Q: What does DFT (r2SCAN) give for the (001) surface of Sr3LaSc8O16 in Pm?
A: The specific surface energy is 1.19 J m-2.

Task: estimate the DFT (r2SCAN) result for B4 Rh4 Y1 in P4<sub>2</sub>/nmc, tetragonal.
Answer: atomic volume 11.6 A^3/atom
Experiment gives it a volume of 11.59 Å³/atom (diffraction).

Task: estimate the DFT (r2SCAN) result for Al1 Au1 Pt2 in P4/nmm, tetragonal.
Answer: total magnetic moment per atom 0.00 μB per atom

Q: What does derived from HSE06, and from the study of self-trapping (r2SCAN, with the carrier's self-interaction removed), with any spin-orbit correction give for calcium silicon nitride in I-42d, tetragonal?
A: The calculated conduction band minimum relative to the small hole polaron level, with any spin-orbit correction to E<sub>g</sub> is 4.29 eV.